Calculations on a (101̄0)-oriented surface of AcOH (space group R3̄m) (6.0 Å thick film) with BEEF-vdW yield a calculated smallest direct gap of 1.625 eV.
Experiment gives undoped MgTe (F-43m) a band gap of 3.5 eV (quoted in the Experimental column of Table 1). With LAK, we obtain for a neutral O interstitial defect (Oᵢ) in magnesium telluride (space group Imm2) (+0.5% biaxial strain in the (110) plane, 32-atom supercell) a calculated widest gap near the Fermi level of 3.112 eV and a calculated gap between filled and empty levels of 0.000 eV.
Calculations on the (10-11) surface of Ag2Cu3 (space group R-3m) (7.0 Å film) with HSE06 (remark: doubtful: it includes the strain energy of another functional's geometry) yield a surface energy of 1.0 J/m2.
Calculations on a (1 0 0)-oriented surface of CdZn₄S₄Se (space group I4̄m2) (3.9 Å thick film) with HSE06 yield a mean distance to the nearest neighbour of 2.294 Å and a shortest distance between two atoms of 2.253 Å.
Calculations on S-site Te (Te_S) (site 2 of 2) in Cd₂Zn₂S₃Se (space group Fmm2) (1-in-12 replacement) with r2SCAN yield a lattice constant a of 8.034 Å, a lattice constant b of 8.117 Å, a lattice constant c of 11.60 Å, a mean distance from the doped site to its 4 nearest neighbours of 2.671 Å and a change in volume per atom of 2.346 %.
Calculations on a neutral S vacancy (Vac_S) (site 4 of 4) in CsVP₂S₇ (space group C2) (supercell size: 33 atoms) with GW (G₀W₀@r²SCAN) yield a calculated widest gap near the Fermi level of 1.742 eV and a calculated gap between filled and empty levels of 1.742 eV.
Calculations on a (0 1 0)-oriented surface of Hg₂Zn₃S₄Se (space group Cm) (3.9 Å thick film) with HSE06 yield a calculated band gap of 2.9 eV.
Calculations on Hf₂Zr₂TaNb₃Sn₄ (space group C2) with PET-OMat-S (machine-learned potential) yield a volume of 21 Å³/atom.
Calculations on an atomically thin sheet of Sn₂Te₃ (space group R3̄m) (3L) with r²SCAN+rVV10 (remark: doubtful) yield a cleavage energy of 0.3 J/m2.
Calculations on an atomically thin sheet of vanadium diselenide with r2SCAN yield an electron affinity of 5.3 eV.
When GaSb (F-43m) is measured, the ionisation energy is 4.71 eV (photothreshold). Calculations on a (0 0 1)-oriented surface of gallium antimonide (space group P4₂/mnm) (8.7 Å thick film) with LDA yield an ionization potential of 5.1 eV.
Calculations on neutral antisite Al on the vanadium sublattice (Al_V) in V₂Al₃ (space group C2/m) (supercell size: 30 atoms) with HSE06 yield a density of states within about 0.4 eV of the Fermi level of 0.299 states/eV per atom.
Calculations on a neutral Ti interstitial in Zr2Ti3Al (space group P-62c) (36-atom cell) with r2SCAN yield a largest shift of a host atom of 0.977 Å.
With r2SCAN, we obtain for Mn substituting for Ag in Na2AgSbCl6 (space group R3) (1 in 4) a net spin moment of the cell of 4 μB and a largest spin moment on one atom of 4.421 μB.
Calculations on Pt-site Ni (Ni_Pt) in Y₂Pt₂Sn (space group P4/mbm) (1-in-12 replacement) with r2SCAN (remark: doubtful: it includes the strain energy of another functional's geometry) yield a substitution energy of 1.6 eV.
Calculations on an atomically thin sheet of SnSSe (space group P6₃mc) (4L) with LDA yield a cleavage energy of 0.2 J/m2.
With PBEsol, we obtain for In-site Hg (Hg_In) (next to 2 N) in In₅NAs₄ (space group Imm2) (1-in-15 replacement) (remark: doubtful: it relaxed to a cell whose proportions differ from the given one's by over 8%) a density of states within about 0.4 eV of the Fermi level of 0.262 states/eV per atom.
Calculations on neutral antisite Te on the Se sublattice (Te_Se) (6-fold site) in Sb₆Se₂Te₇ (space group Cm) (45-atom supercell, elemental reference states) with PET-OMAD-S (machine-learned potential) (remark: doubtful: it includes the strain energy of another functional's geometry) yield a formation energy of 0.3 eV.
With PBEsol, we obtain for N-site Ge (Ge_N) in aluminum nitride (1-in-24 replacement) a net spin moment of the cell of 1 μB and a largest spin moment on one atom of 0.170 μB.
Calculations on a (112̄0)-oriented surface of PdCo₂NiGe₂ (space group P3m1) (6.0 Å thick film) with PBEsol yield a work function of 4.8 eV.
With HSE06, we obtain for vanadium-site Fe (Fe_V) (6-fold site) in V₇Ni₆ (space group R3̄m) (1-in-28 replacement) a substitution energy of 1.6 eV.
With PET-OMat-S (machine-learned potential), we obtain for TaNi6Al (space group P4/mmm) a volume of 12 Å³/atom.
Calculations on C-site N (N_C) in Mn₂ZnC (space group P6₃/mmc) (12.5% N doping) with PBEsol yield a lattice constant a of 2.817 Å, a lattice constant c of 12.41 Å, a mean distance from the doped site to its 6 nearest neighbours of 1.918 Å and a change in volume per atom of 0.029 %.
Calculations on Ca₃RhCu (space group Pmmn) with PET-OMat-S (machine-learned potential) yield a formation energy of -0.2 eV/atom.